First-principles data

We ran GW (G₀W₀@PBE) on CdI2-type MgI2 (+2.4% biaxial strain in the (0001) plane) and found that its computed band gap is 4.9 eV.
We ran PET-OMAD-S (machine-learned potential) on GeSi2 in Imm2 (-0.8% biaxial strain in the (001) plane) and found that its energy relative to the unstrained cell is 1.111 meV/atom and its mean in-plane stress, positive in tension is -1.073 GPa.
When RbLi2SrSe4 in I4mm is calculated with LDA, the density is 4.559 g/cm³, the mean distance to the nearest neighbour is 2.744 Å, the lattice constant a is 4.001 Å, the lattice constant c is 22.89 Å and the mean distance from the Sr site to its 12 nearest neighbours is 3.264 Å.
When Li2LuBiS4 in C2/m is calculated with LAK, the volume is 21 Å³/atom.
We ran PBEsol on a sheet of SnSe (+3% biaxial strain in its plane) and found that its ionization potential is 4.6 eV.
We ran PET-MAD-S 1.6 (machine-learned potential) on Mo3IrCuAl3 in P3m1 (+2% biaxial strain in the (0001) plane) and found that its energy relative to the unstrained cell is 11.86 meV/atom and its mean in-plane stress, positive in tension is 5.874 GPa.
When rock salt YS in Fm-3m is calculated with vdW-DF2, the density of states at the Fermi level is 0.524 states/eV per atom and the mean Fermi velocity is 7.876 10⁵ m/s.
When Hf2ZrNiSi4 in Pm is calculated with LDA, the density of states within about 0.2 eV of the Fermi level is 0.526 states/eV per atom.
As measured, CuAl0.5Ga0.5Se2 (alloy) has a band gap of 2.21 eV (single crystal, 10 K, from A exciton series, wavelength-modulated reflectivity). When Cu2AlGaSe4 in P-3m1 is calculated with PBE+U, the computed band gap is 0.6 eV.
When ordered GaTe0.5Se0.5 in P63mc is calculated with LDA (remark: doubtful), the electron effective mass is 0.08 m_e.
We ran PET-OMat-S (machine-learned potential) on ordered AlP0.5Sb0.5 in R3m (at 4 GPa) (remark: without LO-TO splitting) and found that its highest zone-center phonon is 432 cm-1.
Experimentally, In0.5Ga0.5N (alloy, wurtzite, P63mc) has a band gap of 1.75 eV (film, 295 K, optical absorption). We ran GLLB-SC on ordered In0.5Ga0.5N in P3m1 and found that its computed band gap is 0.9 eV.